How well do first-principles methods describe ZrTi2O (Cmmm)?

Volume
- calculated, DFT (PBE): 15.18 Å³/atom
- calculated, PET-OMAD-S (machine-learned potential): 14.61 Å³/atom
- lab: 15.04 Å³/atom (diffraction)